Calculated properties

## baddeleyite-type TiO2 in P21/c, at p = 6 GPa
SevenNet-0+D3(BJ) (machine-learned potential) results
mean atomic volume: 9.3 Å3/atom
observed: TiO2 (P21/c) at ambient pressure: volume 8.68 Å³/atom (diffraction)

## B-Ta2O5 in C2/c, at p = 4 GPa
DFT-r2SCAN results
a-axis lattice constant: 12.76 Å
b-axis lattice constant: 4.825 Å
c-axis length: 5.493 Å
density: 8.975 g/cm³
mean nearest-neighbour distance: 1.893 Å
shortest Ta–neighbor distance in the first coordination shell: 1.842 Å
observed: Ta2O5 (C2/c): a = 12.785, b = 4.854, c = 5.528 Å (X-ray powder diffraction, on the paper's own axes); Ta2O5 (rhombic) at ambient pressure: density 8.2 g/cm³

## GeSb2SeTe3, sheet, +4% in-plane biaxial strain
DFT-PBEsol results
frequency of the lowest Γ-point optical mode (negative values denote imaginary frequencies): 27.79 cm^-1

## SnGe in C2/m, +1.5% biaxial strain parallel to (001)
GFN1-xTB (tight binding) results
mean atomic volume: 20.2 Å3/atom

## CaGe3Se2S2 in P4/mmm
DFT-PBEsol results
frequency of the lowest Γ-point optical mode (negative values denote imaginary frequencies): -138.8 cm^-1

## MnP-type PtGe, uniaxial strain ∥ [010]: +1%
DFT-PBE results
average DOS within approximately ±0.2 eV of the Fermi level: 0.276 states/eV per atom
strain-induced change in total energy: 0.683 meV atom⁻¹
tension-positive uniaxial stress: 1.062 GPa

## CsKAgScCl6 in F-43m
DFT-PBE results
mean atomic volume: 29.0 Å3/atom

## AlGaSc2O6 in P-6m2
B3LYP results
calculated smallest valence-to-conduction band gap at the same k-point: 5.514 eV

## B2 RuHf, (110) plane strained biaxially by -3%, remaining dimensions unchanged
MACE-MPA-0 (machine-learned potential) results
frequency of the lowest Γ-point optical mode (negative values denote imaginary frequencies): 162.1 cm^-1

## wurtzite InAs in P63mc
MACE-MPA-0 (machine-learned potential) results
mean atomic volume: 29.7 Å3/atom
observed: InAs (F-43m): volume 27.79 Å³/atom (diffraction)

## AlScO3 in Cm, uniaxial strain ∥ [001]: -2.4%
DFT-PBEsol results
directional harmonic mean hole mass ⟨1/m_h*⟩⁻¹: 2.829 mₑ
strain-induced change in total energy: 2.896 meV atom⁻¹
tension-positive uniaxial stress: -3.133 GPa

## Be2BVO6 in R3
PET-OMat-S (machine-learned potential) results
remark: without LO-TO splitting
highest-frequency Γ mode without LO–TO splitting: 1157 cm^-1

## AgNaF2 in P3m1
PET-MAD-S 1.6 (machine-learned potential) results
remark: without LO-TO splitting
highest-frequency Γ mode without LO–TO splitting: 379 cm^-1

## 2H-GaCuO2, (0001) plane strained biaxially by +1.6%, remaining dimensions unchanged
DFT-PBE results
calculated electronic band gap: 0.63 eV
observed: unstrained GaCuO2 (phase not stated): optical gap 3.6 eV (direct absorption edge, at F and L points)

## Sn2SiGe3 in P3m1, -0.75% biaxial strain in the (0001) plane
DFT-PBEsol results
mean atomic volume: 25.7 Å3/atom

## Ga2NbTi in Pmmm, -0.75% biaxial strain parallel to (001)
DFT-PBEsol results
average DOS within approximately ±0.2 eV of the Fermi level: 0.500 states/eV per atom
avg. Fermi velocity v_F: 4.733 10⁵ m/s
strain-induced change in total energy: 1.680 meV atom⁻¹

## Zn4SSe3 in Pmm2, at p = 4 GPa
rev-vdW-DF2 results
remark: doubtful: the average over energy may be far from the value at the Fermi level itself, and can even change the other way
average DOS within approximately ±0.2 eV of the Fermi level: 0.208 states/eV per atom

## BiTl2Rb in Fm-3m, +1.6% biaxial strain parallel to (001)
TPSS results
average DOS within approximately ±0.2 eV of the Fermi level: 0.173 states/eV per atom
avg. Fermi velocity v_F: 5.564 10⁵ m/s

## Mo3WSe8 in Pmm2, in the unit cell of WMo3S8
DFT-PBEsol results
calculated electronic band gap: 0.57 eV

## PtPdGe2 in P4mm
DFT-PBE results
remark: doubtful: it includes the strain energy of another functional's geometry
ΔH_f: -0.39 eV atom⁻¹

## In2NP in Pmn21
DFT-PBE results
ΔH_f: 0.06 eV atom⁻¹

## beta-SiC, +1% biaxial strain parallel to (001)
GFN1-xTB (tight binding) results
remark: without LO-TO splitting
highest-frequency Γ mode without LO–TO splitting: 676 cm^-1
observed: unstrained SiC (3C (zinc blende), F-43m): highest zone-centre phonon 797.5 cm⁻¹ (292 K, FTIR reflectance)

## HfSn3F10 in Pmmm, at p = 6 GPa
DFT-PBE results
average electron effective mass: 0.42 mₑ

## RuNiAl3 in I4mm
DFT-PBE results
frequency of the lowest Γ-point optical mode (negative values denote imaginary frequencies): 148.4 cm^-1